Calculated properties

Task: estimate the r²SCAN result for Sr₃GeO₅ [P6₃mc, #186].
Answer: cell volume per atom 16.6 Å^3/atom

Task: estimate the r2SCAN+rVV10 result for Bi₃Pt₂Sb [R3̄, #148].
Answer: cell volume per atom 24.7 Å^3/atom

Task: estimate the r²SCAN result for KBa₃N₃Te₃ [P2/m, #10].
Answer: cell volume per atom 34.7 Å^3/atom

Q: What does GGA-PBE give for KCu2Au4 [P4/mmm]?
A: The cell volume per atom is 21.2 Å^3/atom.

Experiment gives YbAu2 (I4/mmm) a volume of 19.54 Å³/atom (diffraction).
Q: What does r2SCAN+rVV10 give for YbAu2 [Imma]?
A: The cell volume per atom is 21.2 Å^3/atom.

Q: What does GGA-PBE give for FeLaSi [P4/nmm, #129] (treated as non-magnetic)?
A: The cell volume per atom is 20.1 Å^3/atom.

When ScRbO2 (P63/mmc) is measured, the volume is 14.63 Å³/atom (diffraction).
Q: What does r²SCAN give for ScRbO₂ [R3̄m, #166]?
A: The cell volume per atom is 14.6 Å^3/atom.

Task: estimate the r2SCAN+rVV10 result for Pt₄LaRb [F4̄3m, #216].
Answer: cell volume per atom 19.8 Å^3/atom